{"compound": "Cr₃Sn", "space_group": "Pm3̄n", "method": "HSE06", "E_form [eV per atom]": 1.1}
{"compound": "FeNiZn₄Cd₂", "space_group": "P4/mmm", "method": "PET-OMat-S (machine-learned potential)", "volume [A^3/atom]": 15}
{"compound": "CoIr₂Si₂", "space_group": "P3̄m1", "method": "OFR2", "E_form [eV per atom]": -0.6}
{"compound": "LiCoIrSi", "space_group": "P3m1", "system": "3 + 3 superlattice", "method": "r2SCAN", "theoretical density [g/cm3]": 10.73, "average distance from each atom to its closest neighbor [Å]": 2.359, "cell parameter a [Å]": 3.967, "c [Å]": 9.747, "average distance d_avg from Co to the 8 nearest atoms [Å]": 2.402, "average distance d_avg from Ir to the 8 nearest atoms [Å]": 2.462}
{"compound": "Zn₂STe", "space_group": "I4̄2d", "method": "SCAN+rVV10", "remark": "doubtful: it includes the strain energy of another functional's geometry", "E_form [eV per atom]": -0.7}
{"compound": "BaPbTi₂O₆", "space_group": "P4mm", "system": "periodic 2/2 multilayer", "method": "HSE06", "computed band gap Eg [eV]": 3.0}
{"compound": "WPt2Pd2", "space_group": "C2/m", "method": "PBEsol", "density of states N(E) averaged over approximately EF ± 0.4 eV [states/eV per atom]": 0.723}
{"compound": "Ba₂ZrTiO₆", "space_group": "Cmcm", "system": "periodic 2/2 multilayer", "method": "r2SCAN", "volume [A^3/atom]": 14}
{"compound": "BeCu2SiSe2S2", "space_group": "Pm", "system": "2 + 2 superlattice", "method": "LDA", "remark": "doubtful: the cells may differ in a second way, such as a distortion that only some of them made, so their differences needn't come from the stated change", "computed band gap Eg [eV]": 0.0}
{"compound": "Ru₃Co₂Cu", "space_group": "P3m1", "method": "PBEsol+DMFT", "maximum dynamically screened moment of a d shell in the paramagnetic state [Bohr magnetons]": 0.919, "max. instantaneous d moment [Bohr magnetons]": 1.662, "mass enhancement m*/m": 2.012}
{"compound": "Y₁₀BC", "space_group": "P2₁/m", "system": "periodic 2/2 multilayer", "method": "PBEsol", "volume [A^3/atom]": 27}
{"compound": "La₂Lu₂SiGeO", "space_group": "I4mm", "system": "periodic 1/1 multilayer", "method": "r2SCAN", "density of states N(E) averaged over approximately EF ± 0.4 eV [states/eV per atom]": 0.691}
{"compound": "zinc-blende ScN", "method": "r2SCAN", "volume [A^3/atom]": 15, "lab value": "ScN (Fm-3m): volume = 10.94 Å³/atom (diffraction)"}
{"compound": "Ba₂ZnHgO₄", "space_group": "P2₁/m", "system": "periodic 2/2 multilayer", "method": "PBEsol", "remark": "doubtful", "hole eff. mass (directional harmonic avg.) [m_0]": 1.425}
{"compound": "MgNb₂C", "space_group": "R3̄m", "method": "HSE06", "E_form [eV per atom]": -0.4}
{"compound": "Mn₅Fe", "space_group": "Cmmm", "method": "PBEsol", "remark": "doubtful", "theoretical density [g/cm3]": 8.651, "average distance from each atom to its closest neighbor [Å]": 2.434, "cell parameter a [Å]": 3.496, "length of lattice vector b [Å]": 10.57, "c [Å]": 3.435, "average distance d_avg from Fe to the 12 nearest atoms [Å]": 2.447}
{"compound": "YPt₂Ge", "space_group": "P6₃/mmc", "method": "PET-OMat-S (machine-learned potential)", "volume [A^3/atom]": 19}
{"compound": "YbPdPtPb", "space_group": "P4/mmm", "system": "periodic 1/1 multilayer", "method": "SCAN", "density of states N(E) averaged over approximately EF ± 0.4 eV [states/eV per atom]": 0.366}
{"compound": "Hf₂TaNbSi₂", "space_group": "Pma2", "system": "periodic 1/1 multilayer", "method": "TM", "density of states N(E) averaged over approximately EF ± 0.4 eV [states/eV per atom]": 0.531}
{"compound": "Ba2CPNIBr", "space_group": "Cm", "system": "1 + 1 superlattice", "method": "PET-OMat-S (machine-learned potential)", "B0 [GPa]": 18}
{"compound": "cubic perovskite BaNbO₃", "method": "PBEsol", "density of states N(E) averaged over approximately EF ± 0.4 eV [states/eV per atom]": 0.246}
{"compound": "Zr₂PdAuGa₂", "space_group": "P6̄m2", "system": "periodic 1/1 multilayer", "method": "PBEsol", "volume [A^3/atom]": 17}
{"compound": "Mn3Fe3Co2", "space_group": "Pmm2", "system": "1 + 1 superlattice", "method": "HSE06", "computed band gap Eg [eV]": 0.0}
{"compound": "Co₂NiPtCu₆", "space_group": "Pm", "method": "PBEsol", "average distance d_avg from Co to the 12 nearest atoms [Å]": 2.515}
{"compound": "V₄Cr", "space_group": "R3̄m", "method": "SCAN", "remark": "doubtful: it includes the strain energy of another functional's geometry", "E_form [eV per atom]": 0.0}
{"compound": "InSn", "space_group": "P-6m2", "system": "3 + 3 superlattice", "method": "LDA", "volume [A^3/atom]": 25}
{"compound": "BaHI", "space_group": "P4/nmm", "method": "WC", "computed band gap Eg [eV]": 2.6}
{"compound": "La₂VWN₄", "space_group": "Pmmm", "system": "periodic 3/3 multilayer", "method": "PBEsol", "elastic Debye temperature θD [K]": 532.1}
{"compound": "GdInAl₂", "space_group": "P4/mmm", "method": "LDA", "density of states N(E) averaged over approximately EF ± 0.4 eV [states/eV per atom]": 0.528, "spin polarization ratio near the Fermi energy [%]": -35.74, "maximum site-projected spin moment [Bohr magnetons]": 6.933}
{"compound": "TaRuCoAl", "space_group": "F4̄3m", "method": "SOGGA", "net magnetization [μ_B/atom]": 0.2}
{"compound": "In₃GaTeSeS₂", "space_group": "Pm", "system": "periodic 3/3 multilayer", "method": "PBEsol", "theoretical density [g/cm3]": 5.657, "average distance from each atom to its closest neighbor [Å]": 2.530, "cell parameter a [Å]": 4.623, "length of lattice vector b [Å]": 4.055, "c [Å]": 32.18, "lattice angle β of the conventional cell [deg]": 90.09}
{"compound": "SrZrAs₂", "space_group": "P6₃/mmc", "method": "r2SCAN", "density of states N(E) averaged over approximately EF ± 0.4 eV [states/eV per atom]": 0.164}